Within DFT-HSE06, SnFeAgSe4 in Imma is found to have a largest local magnetic moment (spin contribution) of 1.522 μB.
GdNbO4 in I41/a was studied in PBE0, where its largest local magnetic moment (spin contribution) equals 6.842 μB.
Within r2SCAN+rVV10, MnCoO2F2 in Cmmm (remark: not the ground state) is found to have a largest local magnetic moment (spin contribution) of 3.479 μB.
Pt3Cr2 in I4/mmm was studied in MS0 (remark: doubtful), where its largest local magnetic moment (spin contribution) equals 2.510 μB.
Within DFT-HSE06, nickel titanium trioxide in R32 (R32 order with 75% unlike pairs) is found to have a largest local magnetic moment (spin contribution) of 1.705 μB. Measurements on NiTiO3 (trigonal, R-3) find an ordered moment of 2.2 μB (for Ni, 4.2 K).
Within DFT-HSE06, MnZnGa4O8 in F-43m is found to have a largest local magnetic moment (spin contribution) of 4.525 μB.
Within OFR2, Zr2UO6 in C2/m is found to have a largest local magnetic moment (spin contribution) of 1.944 μB.
Within DFT-PBEsol, NiMoO4 in Cmcm (spins parallel) is found to have a largest local magnetic moment (spin contribution) of 1.509 μB. In the lab, NiMoO4 (C2/m) shows an ordered moment of 1.45 μB (for Ni, 1.5 K, neutron powder diffraction).
SnFeLaN in P4/nmm (spins alternating (001) planes) was studied in DFT-HSE06, where its largest local magnetic moment (spin contribution) equals 2.952 μB.
Within DFT-HSE06, AlCoMn2 in F-43m is found to have a largest local magnetic moment (spin contribution) of 3.738 μB.
Within B1WC, VLuAsO in Pmma is found to have a largest local magnetic moment (spin contribution) of 2.400 μB.
Within r2SCAN+SOC, CrPt2In in P4/mmm is found to have a largest local magnetic moment (spin contribution) of 3.754 μB and a largest magnitude of the atomic orbital moment μ_L of 0.037 μB.
CrSbF6 in R-3 (on the lattice of MoSbF6) was studied in PBEsol+U, where its largest local magnetic moment (spin contribution) equals 2.839 μB.
Pt3MnO8 in R-3m was studied in vdW-DF-C09, where its largest local magnetic moment (spin contribution) equals 2.765 μB.
Within optB88-vdW, Fe4LaBaO7 in I-4 is found to have a largest local magnetic moment (spin contribution) of 3.657 μB.
Zn2GeVAs4 in I-42m (on the lattice of Zn2GeSiAs4) was studied in DFT-HSE06, where its largest local magnetic moment (spin contribution) equals 1.288 μB.